A free-standing 2D crystal of silicon(IV) sulfide (P2_1/c, no. 14) (1 layer) was studied in SCAN, where its ionization energy equals 6.78 eV.
chalcopyrite ZGP(110) surface (5.8 Å film) was studied in PBE, where its ionization energy equals 5.41 eV.
A slab model of the (010) surface of hafnium zirconate (about 10 Å thick (on the ordered crystal's own axes)) was studied in HSE06@PBE, where its ionization energy equals 8.24 eV.
Within PBEsol, Ag1 Na1 O2(100) surface (C2/m, no. 12) (5.6 Å film) is found to have an ionization energy of 5.60 eV.
The (010) surface of AlInGa4As6 (Cm) (6.1 Å film) was studied in LDA, where its ionization energy equals 5.30 eV.
Within PBE+D4, rhombohedral perovskite BiAlO3(11-20) surface (5.4 Å film) is found to have an ionization energy of 4.33 eV.
wurtzite aluminium phosphide(10-10) surface (6.7 Å film) was studied in PBE, where its ionization energy equals 5.76 eV.
perovskite YTiO3(100) surface (5.7 Å film) was studied in PBE, where its ionization energy equals 3.32 eV.
Within PBEsol, the (001) surface of NaH (Fm-3m) (12.0 Å film) is found to have an ionization energy of 4.15 eV.
The (100) surface of HgZn4Se4Te (Imm2) (4.2 Å film) was studied in PBE, where its ionization energy equals 5.46 eV.
A free-standing 2D crystal of silicon monophosphide was studied in revTPSS, where its ionization energy equals 5.80 eV.
The (100) surface of GaAl4P5 (Imm2) (7.8 Å film) was studied in PBE, where its ionization energy equals 5.70 eV.
Within PBEsol, the neutral point defect V_S (site 2 of 4) in a sheet of Mo3 S4 Se2 (27-atom cell) is found to have an ionization energy of 5.65 eV.
Within PBE, the (110) surface of anatase HfO2 (I41/amd) (4.2 Å film) is found to have an ionization energy of 5.34 eV.
Within r2SCAN, Pb1 S1 Se1 Sn1(11-20) surface (P3m1, no. 156) (8.2 Å film) is found to have an ionization energy of 4.59 eV.
The (10-10) surface of wurtzite ZnO (P63mc) (14.2 Å film) was studied in PBE+D4, where its ionization energy equals 5.81 eV. In experiments on it, the ionisation energy is 7.82 eV ((10-10) face).